Computed values

We ran GGA-PBEsol on orthorhombic TaTiSi4(1 1 0) surface [F222] (4.2 Å thin film) and found that its density of states N(E) averaged over approximately EF ± 0.2 eV is 0.717 states/eV per atom.

When tetragonal MoWSi4(1 1 0) surface [P4/mmm] (9.0 Å thin film) is calculated with LDA, the specific surface energy is 2.54 J m-2.

We ran GGA-PBE on Br substituting for Te in wurtzite MgTe [P63mc] (under -0.5% of biaxial strain in the (0001) plane, 1 in 18) and found that its unit cell dimension a is 4.585 Å, its c lattice constant is 7.543 Å, its mean dopant–neighbour distance over the 4 closest atoms is 2.836 Å and its relative change in mean atomic volume is 0.184 %.

When CdTe (wurtzite, P63mc) is measured, the band gap is 1.53 eV (nanostructure, micro-photoluminescence). When hexagonal cadmium(II) telluride(10-10) surface (4.0 Å thin film) is calculated with PBE0@PBE, the calculated bandgap energy is 3.15 eV.

We ran GGA-PBEsol on a neutral F vacancy in AlF3 [Pm-3m] (32-atom cell) (remark: doubtful) and found that its net magnetic moment of the simulation cell (spin only) is 1 μB.

We ran HSE03 on B1 ytterbium monotelluride(0 0 1) surface (9.3 Å thin film) (remark: 4f levels left out) and found that its electron affinity χ is 2.86 eV.

When tetragonal NbTiHfN3 [I4mm] is calculated with GGA-PBE, the density of states N(E) averaged over approximately EF ± 0.2 eV is 0.356 states/eV per atom.

We ran r²SCAN+D3(BJ) on monoclinic Pt2HfSeS4Te [Cm] and found that its cell volume per atom is 21.9 Å3/atom.

When a sheet of WSSe [P-3m1] (3 layers) is calculated with MACE-MPA-0+D3(BJ) (machine-learned potential), the cleaving energy is 0.56 J m-2.

We ran HSE06 on NaLi5MnCl8 [Immm] (remark: doubtful: it includes the strain energy of another functional's geometry) and found that its Na6MnCl8–Li6MnCl8 mixing energy (Fm-3m endmembers as reference) is 9.614 meV/atom.

When the point defect As_Sb^0 in trigonal AlGaAsSb [P3m1] (biaxial ε∥ = -2%, (0001) plane in the ordered lattice's basis, cell size 36 atoms, μi at pure-element values) is calculated with MACE-MPA-0 (machine-learned potential), the E_f is -0.73 eV.

We ran GGA-PBE on the point defect Bi_Nb (site 1 of 3) in rhombohedral Nb5TaN6 [R32] (doped with 5% bismuth) and found that its density of states N(E) averaged over approximately EF ± 0.4 eV is 0.132 states/eV per atom.